compound, symmetry, case, measured, functional, remark, result
BaAg2O2Br2, I4/mmm, -, -, BSE on r2SCAN, -, linear dichroism of the O K edge 13.28 Mb; depth of the O K edge's first peak under the conduction band by the Bethe-Salpeter equation 1.5 eV
FeMn2NaO6, C2/m, -, -, r2SCAN+U, the magnetic order is undecided, largest atomic moment 3.95 μB; magnetisation 0.09 T; lead of parallel spins over the best other order -41 meV per magnetic atom
GaHg2MgCuTe5, C2, -, -, r2SCAN, -, bulk modulus 44 GPa
Sn4AlInRb2, P21, "temperature: 900, bands: hse06, carriers: electrons, doping: 19", -, strained cells' stresses (r2SCAN), -, "longitudinal modulus, as AMSET was given it 69 GPa"
IrLa3O7, Cmcm, -, -, r2SCAN, -, density 7.50 g/cm³; energy above competing phases -3 meV/atom; cohesive energy 6.39 eV/atom
Zn3TeS2, Cmc21, -, -, r2SCAN+rVV10, -, density 4.89 g/cm³; energy above competing phases 35 meV/atom; cohesive energy 3.08 eV/atom
sodium iodate, R3c, -, "NaIO3 (orthorhombic, Pnma): refractive index = 1.74 (at 589 nm, greatest principal value)", "r2SCAN, of the electrons alone, at long wavelengths", -, birefringence 0.089; refractive index 1.833
Na3LiMg4Al2P6O24, Cc, -, -, r2SCAN, -, magnetic moment 0.00 μB/atom
HfSc2NaO2N2, R-3m, -, -, r2SCAN+rVV10, -, bulk modulus 162 GPa
LaSiBO5 stillwellite, P31, -, volume = 11.33 Å³/atom (diffraction), r2SCAN, -, volume 11.5 Å³/atom
(102) SnGa2ZnN4 surface, I-4, -, -, r2SCAN, -, surface energy 1.88 J/m2
Sr4BeSi3B2O14, P1, -, -, "r2SCAN, of the electrons alone, at long wavelengths", -, birefringence 0.027; refractive index 1.705